crystal  symmetry  case  experiment  method  remark  result
tin carbide (SnC)  P6_3mc  -  -  PBE+D3(BJ)  -  calculated largest gap near E_F 0.892 eV; calculated energy separation between the highest filled and lowest empty states 0.892 eV
cadmium mercury telluride CdHgTe2  P-4m2  substitutional In impurity at the Cd site, dopant: In, 12.5%  -  DFT (PBEsol)  -  calculated energy separation between the highest filled and lowest empty states 0.000 eV
Zr4TiCN4  Immm  substitutional O impurity at the N site (next to 2 Ti and 4 Zr), dopant: O, 25%  -  r2SCAN meta-GGA  -  unit-cell edge length a 3.231 Å; unit cell dimension b 4.519 Å; c 16.22 Å; average bond length at the dopant site (6 nearest neighbors) 2.326 Å; lattice volume change on a per-atom basis 0.332 %
cadmium zinc sulfide CdZnS2  P3m1  -  -  DFT (PBEsol)  -  ΔE_f -0.70 eV atom⁻¹
SrCO3  Pnma  (110) surface, 5.6 Å film  -  DFT (PBE)  -  ionisation energy 5.83 eV
SnPbSSe  -  nanosheet  -  PET-MAD-S 1.6 (machine-learned potential)  -  mixing enthalpy ΔH_mix with respect to Sn2SSe and Pb2SSe in the same 2D structure -5.179 meV per atom
TiGeO4  Cmmm  (010) surface, 6.4 Å film  -  r2SCAN+rVV10  -  calculated minimum vertical band gap 2.171 eV
NaCl-type lanthanum arsenide  -  (110) surface, d_slab = 19.7 Å  -  PW91  -  D(E) averaged from about 0.2 eV below to about 0.2 eV above E_F 0.217 states/eV per atom
wurtzite ZnTe  P63mc  (10-10) surface, 7.4 Å film  ZnTe (P63mc): band gap 2.3 eV (nanostructure, micro-photoluminescence of single nanowires at room temperature)  GLLB-SC  -  calculated minimum vertical band gap 2.911 eV
VWC  Pmn21  (100) surface, 4.4 Å film  -  PET-OMAD-S (machine-learned potential)  -  surface formation energy 3.59 J/m²
tetragonal STO  -  (100) surface, d_slab = 5.5 Å  SrTiO3 (perovskite, Pm-3m): electron affinity 4.1 eV (single crystal)  DFT (PBE)  -  E_vac − E_CBM 2.33 eV
SiSn  F-43m  As substituting for Sn, 1 in 16  -  revPBE  -  calculated energy separation between the highest filled and lowest empty states 0.000 eV
bismuth oxide Bi13O20  I23  -  -  rSCAN  doubtful  D(E) averaged from about 0.4 eV below to about 0.4 eV above E_F 0.085 states/eV per atom
Ge3C  P3m1  neutral C vacancy, 36-atom cell  -  GFN1-xTB (tight binding)  -  D(E) averaged from about 0.4 eV below to about 0.4 eV above E_F 0.221 states/eV per atom
ScAlO3  R3c  Cd substituting for Al, 1 in 8  -  DFT (PBE)  -  total magnetic moment per cell 0.998 μ_B; largest local magnetic moment (spin contribution) 0.084 μ_B
SrCaAu4O8  I-4  neutral O vacancy (site 2 of 2), 28-atom cell, from the pure elements  -  SevenNet-l3i5+D3(BJ) (machine-learned potential)  -  energy of formation 1.73 eV
silver thallium telluride AgTlTe  Pnma  (010) surface, d_slab = 7.4 Å  -  DFT (PBE)  -  E_vac − E_CBM 3.72 eV
tungsten disulfide (WS2)  P6_3/mmc  nanosheet, 1L nanosheet  WS2 (R3m): electron affinity 3.62 eV (film, 1 layer, inverse photoemission with UPS)  PBE+D3(BJ)  -  E_vac − E_CBM 3.76 eV
AgBiPCl  R3m  -  -  PET-MAD-S 1.6+D3(BJ) (machine-learned potential)  -  ΔE_f -0.31 eV atom⁻¹
intermetallic PdNi4  R-3m  (10-11) surface, d_slab = 8.8 Å  -  MEAM (force field)  -  surface formation energy 1.73 J/m²
wurtzite AlN  P63mc  neutral N vacancy, 36-atom cell  -  DFT (PBEsol)  -  total magnetic moment per cell 1 μ_B; largest local magnetic moment (spin contribution) 0.024 μ_B
zirconium titanium nitride ZrTiN2  R-3m  -  -  PW91  -  D(E) averaged from about 0.4 eV below to about 0.4 eV above E_F 0.414 states/eV per atom
thallium niobium selenide Tl3NbSe4  I-43m  -  -  MACE-MPA-0 (machine-learned potential)  -  volume per atom 31.0 A^3/atom
VTaC2  P4/mmm  (110) surface, 8.7 Å film  -  r2SCAN meta-GGA  -  E_vac − E_F 3.83 eV
AlB2-type zirconium diboride  -  (11-20) surface, d_slab = 4.7 Å  ZrB2 (P6/mmm): work function 3.67 eV (extrapolated to 0 K; increases linearly with temperature, thermionic emission)  DFT-LDA  -  E_vac − E_F 4.25 eV
SiGe  Pm  substitutional Al impurity at the Si site (site 4 of 4), 1/16 substitution  Si0.5Ge0.5 (alloy, amorphous): optical gap 1.43 eV (film, hydrogenated a-Si,Ge:H, about 50 at.% Ge, magnetron sputtered, Tauc plot)  DFT (PBE)  -  calculated largest gap near E_F 0.258 eV; calculated energy separation between the highest filled and lowest empty states 0.000 eV
ZrGeSb  P4/nmm  neutral vacancy on the Zr sublattice, 24-atom simulation cell  -  DFT (PBEsol)  -  D(E) averaged from about 0.4 eV below to about 0.4 eV above E_F 0.456 states/eV per atom
Hf2SnGeO8  Pm  -  -  SCAN  -  electron effective mass 0.47 m_e
WMoS2Te2  Pm  sheet, 1 layer  -  DFT-LDA  -  D(E) averaged from about 0.2 eV below to about 0.2 eV above E_F 0.342 states/eV per atom
gallium aluminum nitride Ga4AlN5  I-4  -  -  DFT (PBEsol)  -  min. optical phonon freq. at Γ (imag. as negative) 191.4 cm⁻¹
titanium gallium antimonide TiGaSb  Fdd2  (100) surface, d_slab = 3.9 Å  -  PET-OMat-S (machine-learned potential)  -  surface formation energy 0.97 J/m²
TiAsCl  P3m1  -  -  PET-MAD-S 1.6+D3(BJ) (machine-learned potential)  -  volume per atom 20.6 A^3/atom